InGaAlAs3 [P3m1] by MACE-MPA-0+D3(BJ) (machine-learned potential) -> lowest optical phonon at the zone centre (negative if imaginary) 44.53 cm⁻¹
PtSeS, sheet by LAK -> electron affinity 4.53 eV
potassium hexabromoselenate (K2SeBr6) [I4/mmm] by PBE -> lattice constant a 7.565 Å, lattice constant c 10.68 Å, density 3.460 g/cm³, mean distance to the nearest neighbour 2.862 Å, mean distance from K to its 12 nearest neighbours 3.781 Å
mohite (dicopper tin trisulfide) by r2SCAN -> formation energy -0.43 eV per atom [lab value: formation enthalpy -263.8 kJ/mol (powder, measured enthalpy of 2CuS + SnS reaction)]